Calculated properties

Q: What does DFT-r2SCAN give for Ag1 Bi1 Se1 (Pnma) (remark: without LO-TO splitting)?
A: The ω_max(Γ) is 194 cm⁻¹.

Q: What does DFT (LDA) give for Hg1 Se1 (P3_221) (-0.75% uniaxial strain along [1-100])?
A: The volume is 24 Å3/atom.
In the lab, unstrained Hg1 Se1 (F-43m) shows a volume of 27.98 Å³/atom (diffraction).

Task: estimate the GFN1-xTB (tight binding) result for Al1 Ga3 N1 P3 (Pmm2).
Answer: polycrystalline shear modulus in the Voigt-Reuss-Hill approximation 38.86 GPa, polycrystalline Young's modulus (Hill) 98.93 GPa, Poisson's ratio (Hill) 0.273, empirical-model Hv 5.867 GPa, polycrystalline P-wave velocity 5.875 km s⁻¹ and vt (polycrystal) 3.283 km s⁻¹

Task: estimate the DFT-HSE06 result for Pt3 Se8 (R-3) (remark: without LO-TO splitting).
Answer: ω_max(Γ) 229 cm⁻¹

Task: estimate the r2SCAN+rVV10 result for Mo1 Se3 Te1 Zr1 (P3m1) (+4.5% shear strain between [1-100] and [0001]) (remark: without LO-TO splitting).
Answer: ω_max(Γ) 298 cm⁻¹

Q: What does DD-PBE0 give for SrZnP (C2/m)?
A: The calculated minimum direct band gap is 1.359 eV.

Task: estimate the DFT-r2SCAN result for As1 Ga4 P1 Sb2 (R3m) (at 6 GPa).
Answer: calculated Eg 0.0 eV

Task: estimate the DFT-r2SCAN result for Ag1 Cu2 W1 (P4/mmm).
Answer: formation enthalpy 0.3 eV/atom